Simulation summary

[hybrid DFT (HSE06)] CaMgSe2 (R-3m): calculated VBM–CBM gap = 3.4 eV
[HSE06+D3] Ba3 Cu1 F48 P8 (Amm2): calculated VBM–CBM gap = 3.9 eV
[HSE06 with spin-orbit coupling] sodium bismuth sulfide (NaBiS2) (Fdd2): calculated VBM–CBM gap = 0.8 eV [experimental value: NaBiS2 (alloy, Fm-3m): band gap 1.4 eV (nanostructure, optical absorption)]
[hybrid DFT (HSE06)] Ba21OSe6S8F12 (P-31m): calculated VBM–CBM gap = 3.0 eV